Simulation summary

Measurements on InN (P63mc) find a volume of 15.39 Å³/atom (diffraction). At the PBEsol level, rock-salt InN shows an average volume per atom of 13 A^3/atom.
At the r2SCAN level, Al4PAs3 (space group Pmm2) (+2.25% biaxial strain in the (001) plane) shows a cell length a of 4.067 Å, a cell parameter along the b axis of 8.138 Å, a lattice constant c of 5.495 Å, a mass per unit volume of 3.320 g/cm^3, an average distance from each atom to its closest neighbor of 2.435 Å and a smallest first-neighbour distance of aluminum of 2.398 Å.